C16H22N2O4S (P1) / rVV10 / cell length a: 5.115 Å / b lattice parameter: 5.748 Å / unit cell dimension c: 15.20 Å / ρ: 1.354 g/cm3 / mean distance to the closest neighbouring atom: 1.155 Å / shortest H nearest-neighbour distance: 1.025 Å; vs experiment: a = 5.207, b = 5.876, c = 15.339 Å (single crystal, 173 K, single-crystal X-ray diffraction, on the paper's own axes)
MnCu3Fe6Al6 (C2), +1% biaxial strain in the (010) plane / PBEsol / cell length a: 4.976 Å / b lattice parameter: 16.14 Å / unit cell dimension c: 4.976 Å / ρ: 6.571 g/cm3 / mean distance to the closest neighbouring atom: 2.419 Å / shortest Cu nearest-neighbour distance: 2.447 Å